Computed values

Compound	Symmetry	System	experiment	Theory	Remark	Electron band mass [mₑ]
ordered InP0.5As0.5	Pmn21	-	-	DFT (r2SCAN)	-	0.05
BaCaF4	R-3m	-0.75% biaxial strain in the (11-20) plane	-	PBE+D3	-	0.51
Mg3ZnTe4	P-43m	+2% biaxial strain in the (111) plane	-	TPSS	-	0.17
SiPCl	P1	-	-	PBEsol+D3(BJ)	doubtful	0.94
In2Ga2SSe3	P3m1	+1% biaxial strain in the (0001) plane	-	DFT-PBEsol	-	0.11
Co1 Hf4 Ir3 Sb4	P-43m	-3% uniaxial strain along [111]	-	DFT (r2SCAN)	-	1.75
ordered Sc0.6In0.4N	I4/mmm	-	-	DFT-PBE	-	0.32
Sc2 Si2 Sr1	P4mm	-	-	DFT-PBE	doubtful	2.29
O3-sodium cobalt oxide	R-3m	-	-	DFT-PBEsol	-	1.06
Al1 N4 Sc1 Y2	R-3m	-	-	DFT-PBE	doubtful: the gap is so narrow that the bands may be inverted	0.25
In3BP4	P-43m	at 1.5 GPa	-	GLLB-SC	-	0.28
C1 Cs4 Pb1 Te1	R3m	-	-	PBEsol+D3(BJ)	-	1.56
Ca1 O3 Zn2	C2	-	-	DFT-PBE	-	0.30
Ge1 Mg1 O6 Sc2	P21/c	at 15 GPa	-	DFT-PBEsol	-	1.71
As2 Ga3 P1	P3m1	-	-	r2SCAN+D3(BJ)	-	0.07
Al2Ga2SiO8	C2/m	+1.6% uniaxial strain along [100], other dimensions held	-	DFT-PBEsol	-	0.37
ordered W0.75Mo0.25Se2	Pmm2	+1.6% uniaxial strain along [100]	-	GFN1-xTB (tight binding)	-	0.76
Ca1 I4 Li2	P-42m	-	-	DFT-PBEsol	-	0.33
ordered GeSe0.5Te0.5	-	atomically thin sheet, -2% uniaxial strain in its plane, at right angles to a shortest lattice vector	-	DFT (LDA)	-	0.15
defect chalcopyrite cadmium gallium selenide	I-4	+3% biaxial strain in the (001) plane	unstrained CdGa2Se4 (I-4): electron mass = 0.14 m_e (single crystal, 13 K, analysis of measured exciton spectra)	DFT-PBEsol	-	0.13
Hf2 K1 O6 Y1	Amm2	on the lattice of KLaHf2O6	-	SCAN	-	0.97
Ca1 O6 Sr1 Ti2	I-42m	+4.5% shear strain between [100] and [001]	-	vdW-DF2	-	0.87
α-silicon nitride	-	+1% biaxial strain in the (0001) plane, other dimensions held	Si3N4 (amorphous): electron mass = 0.5 m_e (film, approximate value)	DFT-PBEsol	-	0.73
Hf1 Li2 O6 W1	R3	-4.5% uniaxial strain along [0001]	-	DFT-PBE	doubtful	1.19